Q: What does r²SCAN give for AlB$_{2}$GaN$_{4}$ (Cm) ((100)-plane biaxial strain: -2%)?
A: The cell volume per atom is 8.1 A^3/atom.

Task: estimate the PBEsol result for Li3Cd (Fm-3m) (+1.5% uniaxial strain along [111], other dimensions held).
Answer: theoretical band-gap energy 0.00 eV

Task: estimate the PBE result for ordered Ga$_{0.75}$Al$_{0.25}$P (Cm) ((001)-plane biaxial strain: -1.5%).
Answer: cell volume per atom 20.5 A^3/atom

Task: estimate the PBE result for Co$_{4}$InP (P$\bar{6}$m2) (at the lattice parameters of Co$_{4}$GeP).
Answer: average nearest-neighbor distance 2.288 angstrom and mean distance between the indium site and the 11 closest atoms 2.491 angstrom

As measured, GaP0.5As0.5 (alloy, F-43m) has a band gap of 2.0 eV (300 K).
Q: What does HSE06@PBE give for ordered GaP$_{0.5}$As$_{0.5}$ (Cm)?
A: The theoretical band-gap energy is 1.71 eV.

In experiments on AlSb (F-43m) at ambient pressure, the volume is 28.86 Å³/atom (diffraction).
Q: What does LDA give for aluminum antimonide (R$\bar{3}$m) (at 4 GPa)?
A: The cell volume per atom is 20.7 A^3/atom.

Q: What does PBE give for 2H-elemental silver ([0001] axis strained uniaxially by -1%) (remark: without LO-TO splitting)?
A: The maximum zone-center phonon frequency (no LO-TO splitting) is 165 1/cm.

Task: estimate the PBE result for ordered Ge$_{0.75}$Sn$_{0.25}$ (P3m1).
Answer: near-Fermi-level density of states (DOS, window half-width ≈ 0.2 eV) 0.177 states/eV per atom

Q: What does MACE-MPA-0 (machine-learned potential) give for CoNi$_{2}$RuSi$_{8}$ (R$\bar{3}$m) ((11$\bar{2}$0)-plane biaxial strain: +1.2%)?
A: The energy relative to the unstrained structure is 2.374 meV atom⁻¹ and the average of the two in-plane principal stresses (tension taken as positive) is 2.269 GPa.

Task: estimate the revPBE result for AlB$_{2}$InSb$_{4}$ (P$\bar{4}$m2) ((110)-plane biaxial strain: -1%).
Answer: near-Fermi-level density of states (DOS, window half-width ≈ 0.4 eV) 0.096 states/eV per atom

Task: estimate the vdW-DF result for face-centered cubic tantalum metal (remark: doubtful: the cell is unstable against strain in DFT).
Answer: elastic tensor component C$_{11}$ 110.8 GPa, elastic tensor component C$_{12}$ 237.2 GPa and elastic tensor component C$_{44}$ 54.76 GPa

Q: What does r²SCAN give for YHF (F-43m) (at 4 GPa) (remark: without LO-TO splitting)?
A: The maximum zone-center phonon frequency (no LO-TO splitting) is 1015 1/cm.